Computed values

Compound & Symmetry & System & measured & Functional & Remark & Average volume per atom [A^3/atom] \\
\hline
SnCd$_{5}$SeTe$_{5}$ & Cm & - & - & DFT-r2SCAN & - & 27.9 \\
Ti2Nb2C3 & R-3m & - & - & OFR2 & - & 11.8 \\
Ti & Fm-3m & - & Ti (P63/mmc): volume 17.64 Å³/atom (diffraction) & DFT-PBEsol & - & 16.6 \\
CsScSe2 & Immm & at 8 GPa & - & MACE-MPA-0 (machine-learned potential) & - & 29.0 \\
Sn$_{2}$Si$_{4}$GeC & Pm & - & - & DFT-r2SCAN & - & 20.9 \\
ordered Mg$_{0.5}$Hg$_{0.25}$Zn$_{0.25}$Se$_{0.75}$S$_{0.25}$ & Cm & at 3 gigapascals & - & DFT-HSE06 & - & 24.1 \\
La$_{2}$NiAl$_{4}$Ge$_{2}$ (lanthanum nickel aluminum germanide) & I4/mmm & under biaxial strain of +1.2% in the (100) plane & - & PET-OMat-S (machine-learned potential) & - & 20.8 \\
intermetallic La$_{2}$Ag$_{3}$Au & Pmm2 & - & - & SevenNet-0 (machine-learned potential) & - & 25.0 \\
intermetallic SrNiCoSn$_{2}$ & P4/nmm & - & - & DFT-r2SCAN & - & 20.6 \\
ordered TiP$_{0.5}$Sb$_{0.5}$ & P6$_{3}$/mmc & +1% [11-20] uniaxial strain & - & optB88-vdW & - & 18.5 \\
zirconium monogermanide (ZrGe) & P6$_{3}$/mmc & - & - & DFT-PBEsol & - & 20.8 \\
B$_{4}$P$_{3}$Bi & Amm2 & - & - & DFT-PBEsol & - & 13.5 \\
CaPdO$_{3}$ (calcium palladium oxide) & P6$_{3}$/mmc & - & - & PET-MAD-S 1.6 (machine-learned potential) & - & 12.5 \\
CuAl2-type iron digermanide & - & +1% [100] uniaxial strain & - & DFT-PBEsol & - & 13.9 \\
Chevrel-phase Mo$_{3}$Te$_{4}$ & - & under biaxial strain of -1.6% in the (11-20) plane & unstrained Mo3Te4 (R-3): volume 24.94 Å³/atom (293 K, diffraction) & DFT-HSE06 & - & 25.4 \\
TiMo5Al2 & P-4m2 & - & - & EAM (force field) & - & 16.7 \\
intermetallic TaNbMn & Imma & alternating spin-up and spin-down (110) planes & - & DFT-PBEsol & - & 15.4 \\
intermetallic NbW$_{4}$ & I4/m & - & - & DFT-r2SCAN & - & 16.3 \\
HfS2 & Pca21 & - & - & MACE-MPA-0+D3(BJ) (machine-learned potential) & - & 19.1 \\
Hf2NbSnS8 & P2/m & - & - & r²SCAN+D3(BJ) & - & 21.8 \\
SnGe$_{5}$ (tin germanide) & P2$_{1}$/m & under biaxial strain of +1% in the (001) plane & - & DFT-r2SCAN & - & 25.2 \\
intermetallic NpZn$_{3}$ & Pm-3m & - & - & optPBE-vdW & not the ground state & 20.2 \\
Pd$_{3}$TaTeSe$_{7}$ & Pm & - & - & r²SCAN+D3(BJ) & - & 21.7 \\
B20 cobalt monosilicide & P2$_{1}$3 & under biaxial strain of +1.5% in the (110) plane & - & GFN1-xTB (tight binding) & - & 11.7 \\